{"formula": "HfSiO4", "sg": "Cmmm", "case": "-1% biaxial strain in the (001) plane", "xc": "GW (G0W0 from PBE)", "computed minimum vertical band gap [eV]": 3.832}
{"formula": "In3GaP4", "sg": "P-43m, #215", "case": "-2% uniaxial strain along [110]", "xc": "PBE+D3", "computed minimum vertical band gap [eV]": 0.536, "measured": "In0.75Ga0.25P (P63mc): band gap 1.6 eV (nanostructure, 10 K, photoluminescence assigned to band-to-band emission)"}
{"formula": "LaGaO3", "sg": "I4/mcm", "case": "at 9 GPa", "xc": "GGA-PBE", "computed minimum vertical band gap [eV]": 3.733, "measured": "LaGaO3 (orthorhombic perovskite, Pnma) at ambient pressure: band gap 4.4 eV"}
{"formula": "B2NP", "sg": "P-6m2, #187", "case": "at 2 GPa", "xc": "HSE", "computed minimum vertical band gap [eV]": 0.744}
{"formula": "ZrSSe", "sg": "P3m1, #156", "xc": "GGA-PBEsol", "computed minimum vertical band gap [eV]": 1.151}
{"formula": "hexagonal GaN", "case": "on the lattice of AlN", "xc": "GW (G0W0 from LDA)", "computed minimum vertical band gap [eV]": 3.928, "measured": "unstrained GaN (hexagonal, P63mc): band gap 3.4 eV"}
{"formula": "BiSbSTe2", "sg": "Cm, #8", "xc": "HSE06@PBE", "computed minimum vertical band gap [eV]": 0.598}
{"formula": "cubic PbTiO3", "sg": "Pm-3m, #221", "xc": "HSE", "computed minimum vertical band gap [eV]": 2.760}
{"formula": "Li2BiNbO6", "sg": "R3, #146", "case": "-1.5% biaxial strain in the (0001) plane", "xc": "PBE0@PBE", "computed minimum vertical band gap [eV]": 4.028}
{"formula": "Pb2ZrTiO6", "sg": "P4mm, #99", "case": "-2% uniaxial strain along [001]", "xc": "HSE03", "computed minimum vertical band gap [eV]": 3.917}
{"formula": "AlGe2TaO6", "sg": "Fm-3m", "case": "on the lattice of ScGe2TaO6", "xc": "GGA-PBEsol", "computed minimum vertical band gap [eV]": 1.751}
{"formula": "ScB6N7", "sg": "Fmm2, #42", "xc": "r²SCAN+D3(BJ)", "computed minimum vertical band gap [eV]": 2.906}
{"formula": "GeSi4", "sg": "R3m", "case": "+3.38% shear strain between [11-20] and [1-100]", "xc": "GFN1-xTB (tight binding)", "remark": "doubtful: the gap is so narrow that the bands may be crossed or inverted", "computed minimum vertical band gap [eV]": 0.921}
{"formula": "MgZnO2", "sg": "R-3m, #166", "case": "+1% biaxial strain in the (0001) plane", "xc": "GGA-PBE", "computed minimum vertical band gap [eV]": 2.649, "measured": "MgZnO2 (alloy, P63mc): band gap 4.5 eV (film)"}
{"formula": "TaNb5N6", "sg": "Cm, #8", "xc": "DFT-LDA", "computed minimum vertical band gap [eV]": 0.657}
{"formula": "Ga5As4Sb", "sg": "Cm, #8", "xc": "GGA-PBEsol", "remark": "doubtful: the gap is so narrow that the bands may be crossed or inverted", "computed minimum vertical band gap [eV]": 0.127}